FeIn2MnO6 (No. 187) (+3.38% shear strain between [0001] and [1-100]) was studied in DFT (LDA), where its maximum spin magnetic moment on a single atom equals 4.071 μ_B.
LaO6V2Y (No. 164) (spins alternating (0001) planes) was studied in DFT (PBEsol), where its maximum spin magnetic moment on a single atom equals 1.272 μ_B and its relative energy vs. FM start equals -2.98 meV per V atom.
NiO4SrY (No. 62) was studied in PBE+U, where its maximum spin magnetic moment on a single atom equals 1.330 μ_B.
A two-dimensional structure of Cr2GeI2Pb was studied in DFT (PBE), where its maximum spin magnetic moment on a single atom equals 3.922 μ_B.
Within DFT (PBEsol), CuMgO6Zn4 (No. 156) is found to have a maximum spin magnetic moment on a single atom of 0.022 μ_B.
CuGaO2 (No. 156) was studied in HSEsol, where its maximum spin magnetic moment on a single atom equals 0.130 μ_B.
Within hybrid DFT (HSE06), Ca2O6RuTi (No. 123) (on the lattice of Sr2TiRuO6) (remark: doubtful) is found to have a maximum spin magnetic moment on a single atom of 1.143 μ_B.
Within DFT (PBE), GeMn3Si2V3 (No. 46) is found to have a maximum spin magnetic moment on a single atom of 1.790 μ_B.
Measurements on Ba2LuRuO6 (Fm-3m) find an ordered moment of 2.06 μB (for Ru, by neutron diffraction). Ba2LuRuO6 (Fm-3m) was studied in DFT (PBEsol) (remark: not the ground state; doubtful: the smearing may have much effect on the result), where its maximum spin magnetic moment on a single atom equals 1.843 μ_B.
Within HSEsol, a two-dimensional structure of Br2CoS2V is found to have a maximum spin magnetic moment on a single atom of 1.920 μ_B.
Within PBE+U, Gd2Mg17Tc4 (No. 121) is found to have a maximum spin magnetic moment on a single atom of 6.950 μ_B.
F2FeO2Ru (No. 15) was studied in PBE+U, where its maximum spin magnetic moment on a single atom equals 4.340 μ_B.
Within PBE+U, InMnO6V (No. 102) is found to have a maximum spin magnetic moment on a single atom of 3.100 μ_B.
Measurements on CsVBr3 (CsNiCl3 type, P63/mmc) find an ordered moment of 1.87 μB (for V, neutron diffraction). CsVBr3 (P63/mmc) (spins ferromagnetic) was studied in DFT (r2SCAN), where its maximum spin magnetic moment on a single atom equals 2.643 μ_B.
Ba2CrO6Se (No. 225) was studied in DFT (r2SCAN), where its maximum spin magnetic moment on a single atom equals 3.080 μ_B.
A two-dimensional structure of Cl3Ti was studied in DFT (r2SCAN), where its maximum spin magnetic moment on a single atom equals 0.813 μ_B.